{"formula": "ordered GaP0.25As0.75", "sg": "P3m1, trigonal", "xc": "PET-OMat-S (machine-learned potential)", "mean atomic volume [Å³ per atom]": 23.0}
{"formula": "Ag3Zn3CdSn", "sg": "Pmm2, orthorhombic", "case": "(100)-plane biaxial strain: -0.8%", "xc": "MACE-MPA-0 (machine-learned potential)", "energy difference ΔE with respect to the unstrained lattice [meV/atom]": 0.500, "direction-averaged in-plane stress σip (positive for tension) [GPa]": -0.541}
{"formula": "CdS", "sg": "P63mc", "xc": "CHGNet 0.3.0 (machine-learned potential)", "mean atomic volume [Å³ per atom]": 26.2, "measured": "CdS (F-43m): volume 24.81 Å³/atom (diffraction)"}
{"formula": "ordered Zr2Al0.5In0.5", "sg": "P-6m2, hexagonal", "xc": "rSCAN", "remark": "doubtful: it includes the strain energy of another functional's geometry", "heat of formation [eV/atom]": -0.37}
{"formula": "Cd2HgTe3", "sg": "C2221, orthorhombic", "xc": "Stillinger-Weber (force field)", "mean atomic volume [Å³ per atom]": 33.9}
{"formula": "Ag3CdNiSe4", "sg": "P-43m", "xc": "r²SCAN+rVV10", "N(E) within ~0.2 eV of EF [states/eV per atom]": 0.574, "spin polarisation near the Fermi level [%]": 20.12, "largest on-site spin moment [μB]": 0.980}
{"formula": "PtPdS4", "case": "sheet, in-plane strain: -1.5%, biaxial", "xc": "GGA-PBE", "E_vac − E_VBM [eV]": 6.30}
{"formula": "Pb2HfZrO6", "sg": "P4/mmm", "xc": "GGA-PBE", "heat of formation [eV/atom]": -2.51}